Calculated properties

r²SCAN+rVV10 predicts that Ge2Si7C3 (Cm) has a density of states within about 0.4 eV of the Fermi energy of 0.099 states/eV per atom.
HSE06 hybrid DFT predicts that Ga5N3As2 (C2) has a strong-absorption edge at α = 10 × 10⁴ cm⁻¹ of 3.015 eV, a reflectance R at λ = 589 nm of 26.33 %, a n at 589 nm of 3.096, an imaginary refractive index (589 nm) of 0.183, a n at 193 nm of 2.731 and an imaginary refractive index (193 nm) of 2.146.
WC predicts that lutetium niobate (I41/amd) has an electron band mass of 1.00 m₀.
HSE06 hybrid DFT gives HfMnCoSn (F-43m) a calculated energy gap of 0.94 eV.
DFT (PBEsol) gives Y2Cr2Si3 (C2/m) a volume of 18.5 Å^3/atom.
MACE-MPA-0 (machine-learned potential) gives Ba5TaSb3O15 (P3m1) a Voigt–Reuss–Hill shear modulus of 30.75 GPa, a VRH Young's modulus of 84.17 GPa, an elastic tensor component C11 of 192.7 GPa, an elastic tensor component C12 of 83.43 GPa, an elastic tensor component C13 of 61.13 GPa and an elastic tensor component C33 of 169.0 GPa.
HSE06 hybrid DFT predicts that Rb2SiH6 (Fm-3m) ((111) biaxial strain, ε = -1%) has a length of lattice vector a of 8.113 Å, a volumetric mass density of 2.551 g/cm³, a mean nearest-neighbour distance of 1.889 Å, a min. Rb–1NN distance of 2.885 Å, a distance from rubidium to the furthest atom in its first coordination sphere of 2.922 Å and a lattice strain perpendicular to the (111) planes of 0.709 %. Measurements on unstrained Rb2SiH6 (Fm-3m) find a = 8.157 Å (powder X-ray diffraction).
WC gives Ag5Li3 (P4/mmm) (at 9 GPa) a density of states within about 0.2 eV of the Fermi energy of 0.316 states/eV per atom.